Computed values

At the GGA-PBEsol level, Sb substituting for Sn (site 2 of 2) in SnGe2 (space group P3m1) (1 in 8) shows an a of 4.239 Å, a lattice constant c of 10.41 Å, a mean dopant-site bond length (CN = 4) of 2.673 Å and a relative change in mean atomic volume of 1.095 %.
According to GGA-PBE, a C atom occupying a N lattice site (site 1 of 4) in Ti6NbN7 (space group R-3m) (14.3% C-doped) has an a of 3.030 Å, a lattice constant c of 51.99 Å, a mean dopant-site bond length (CN = 6) of 2.153 Å and a relative change in mean atomic volume of 0.909 %.
At the r²SCAN level, a Cl atom occupying a Te lattice site (next to 2 Hf and 1 Sn) in HfSnTe4 (space group Imma) (6.25% Cl-doped) shows an a of 7.939 Å, a unit-cell edge length b of 8.303 Å, a lattice constant c of 12.23 Å, a mean dopant-site bond length (CN = 3) of 2.906 Å and a relative change in mean atomic volume of 0.559 %.
According to GGA-PBE, a Sr atom occupying a Ba lattice site in rock-salt BaO (sublattice concentration 1/16) has an a of 5.550 Å, a mean dopant-site bond length (CN = 6) of 2.695 Å and a relative change in mean atomic volume of -1.155 %.
At the GGA-PBEsol level, Li2Ga (space group Cmcm) (remark: doubtful) shows an a of 4.496 Å, a unit-cell edge length b of 9.474 Å and a lattice constant c of 4.314 Å. When it is measured, a = 4.562, b = 9.542, c = 4.364 Å (X-ray diffraction, on the paper's own axes).
According to r²SCAN, a W atom occupying a Zr lattice site in ordered Hf0.5Zr0.5N (space group P-1) (sublattice concentration 1/8) has an a of 3.201 Å, a unit-cell edge length b of 5.536 Å, a lattice constant c of 5.621 Å, a mean dopant-site bond length (CN = 6) of 2.288 Å and a relative change in mean atomic volume of -0.918 %.
According to GGA-PBEsol, ZrNbCN (space group R3m) has an a of 3.186 Å, a lattice constant c of 15.67 Å, a D_calc of 7.604 g/cm3, a mean NN distance of 2.233 Å and a minimum atomic pair distance r_min of 2.204 Å.
According to PBE+D3(BJ), SeS3 (space group P3_121) (remark: doubtful) has an a of 8.430 Å.
At the rev-vdW-DF2 level, CuSe2O5 (space group P-1) shows an a of 5.089 Å, a unit-cell edge length b of 6.589 Å and a lattice constant c of 7.718 Å.
At the LDA level, SC16 GaAs shows an a of 6.891 Å.
According to rev-vdW-DF2, As substituting for Te (next to 3 W) in WMoSe2Te2 (space group P3m1) (1 in 8) has an a of 3.411 Å, a lattice constant c of 13.39 Å, a mean dopant-site bond length (CN = 3) of 2.577 Å and a relative change in mean atomic volume of -1.884 %.
At the GGA-PBEsol level, substitutional Au in hcp Ru (space group P6_3/mmc) (2.78% Au-doped) shows an a of 2.695 Å, a lattice constant c of 4.263 Å, a mean dopant-site bond length (CN = 12) of 2.715 Å and a relative change in mean atomic volume of 0.630 %.
At the GGA-PBEsol level, a Si atom occupying an Al lattice site in LiRhAl2 (space group Fm-3m) (sublattice concentration 1/16) shows an a of 5.989 Å, a mean dopant-site bond length (CN = 8) of 2.542 Å and a relative change in mean atomic volume of -0.644 %.
According to rev-vdW-DF2, Ge2As2Te5 (space group P-3m1) has an a of 4.150 Å and a lattice constant c of 16.65 Å. In the lab, Ge2As2Te5 (P-3m1) shows a = 4.084, c = 17.01 Å (trigonal).
According to GGA-PBEsol, Ni2AgSn (space group Fm-3m) has an a of 6.087 Å, a D_calc of 10.13 g/cm3, a mean NN distance of 2.636 Å and a minimum atomic pair distance r_min of 2.636 Å.
According to GGA-PBEsol, ordered In0.5Ga0.5P0.75As0.25 (space group Pmm2) has an a of 4.022 Å, a unit-cell edge length b of 8.074 Å and a lattice constant c of 5.734 Å.
At the r²SCAN level, a K atom occupying a Rb lattice site in vacancy-ordered double perovskite Rb2SnBr6 (sublattice concentration 1/8) shows an a of 10.74 Å, a mean dopant-site bond length (CN = 12) of 3.782 Å and a relative change in mean atomic volume of -0.406 %.
At the GGA-PBE level, C substituting for N (site 4 of 4) in Ga2AlN2P (space group P3m1) (1 in 12) shows an a of 3.381 Å, a lattice constant c of 16.97 Å, a mean dopant-site bond length (CN = 4) of 1.997 Å and a relative change in mean atomic volume of -0.626 %.
According to r²SCAN, NbVC (space group P3m1) has an a of 3.018 Å, a lattice constant c of 4.754 Å, a D_calc of 6.901 g/cm3, a mean NN distance of 2.092 Å and an average distance between Nb and its 3 nearest neighbours of 2.186 Å.
At the GGA-PBEsol level, ordered K0.5Na0.5MgF3 (space group P4/mmm) shows an a of 3.950 Å and a lattice constant c of 7.897 Å.
According to GGA-PBE, Sr2ScNbO6 (space group P4/mmm) has an a of 4.072 Å, a lattice constant c of 8.197 Å, a D_calc of 4.997 g/cm3, a mean NN distance of 2.147 Å and an average distance between Sr and its 12 nearest neighbours of 2.895 Å.
According to GGA-PBEsol, BaSr4O5 (space group Immm) has an a of 3.673 Å, a unit-cell edge length b of 5.213 Å and a lattice constant c of 18.46 Å.
At the GGA-PBEsol level, TaInS2 (space group P-6m2) shows an a of 3.276 Å, a lattice constant c of 8.721 Å, a D_calc of 7.374 g/cm3, a mean NN distance of 2.538 Å and a minimum atomic pair distance r_min of 2.449 Å.
At the GGA-PBEsol level, an Al atom occupying a Zn lattice site (site 1 of 3) in Ag3Zn3Sn2 (space group Pm) (-0.5% biaxial strain in the (010) plane (indexed on the ordered cell), 16.7% Al doping) shows an a of 5.566 Å, a unit-cell edge length b of 4.355 Å, a lattice constant c of 6.093 Å, a mean dopant-site bond length (CN = 10) of 2.849 Å and a relative change in mean atomic volume of 0.913 %.
At the GGA-PBE level, SnSi5 (space group P2/m) shows an a of 5.650 Å, a unit-cell edge length b of 4.000 Å and a lattice constant c of 12.00 Å.
According to GGA-PBE, Al substituting for Si (next to 6 Ni, 1 Pt and 6 Si) in PtNi3Si4 (space group R3) (12.5% Al) has an a of 6.524 Å, a lattice constant c of 8.102 Å, a mean dopant-site bond length (CN = 13) of 2.670 Å and a relative change in mean atomic volume of 0.150 %.
According to r²SCAN, Si3C (space group P-4m2) has an a of 3.428 Å and a lattice constant c of 4.999 Å.
At the GGA-PBEsol level, a B atom occupying a C lattice site in MAX-phase Mo2GaC (-0.75% biaxial strain in the (0001) plane (indexed on the ordered cell), 25% B doping) shows an a of 3.013 Å, a lattice constant c of 13.20 Å, a mean dopant-site bond length (CN = 6) of 2.138 Å and a relative change in mean atomic volume of 0.177 %.
According to GGA-PBE, Mg5ZnO6 (space group C2/m) has an a of 15.66 Å, a unit-cell edge length b of 3.016 Å, a lattice constant c of 5.219 Å and a lattice parameter β (conventional cell) of 109.5 degrees.
According to GGA-PBE, Zr4ZnGeC2 (space group P-6m2) has an a of 3.325 Å and a lattice constant c of 14.07 Å.
According to GGA-PBE, GeSi4C (space group Cm) has an a of 12.12 Å, a unit-cell edge length b of 3.595 Å and a lattice constant c of 5.173 Å.
According to r²SCAN, a Ti atom occupying a Nb lattice site in Nb2CIn MAX phase (sublattice concentration 1/16) has an a of 3.180 Å, a lattice constant c of 14.41 Å, a mean dopant-site bond length (CN = 3) of 2.138 Å and a relative change in mean atomic volume of -0.386 %.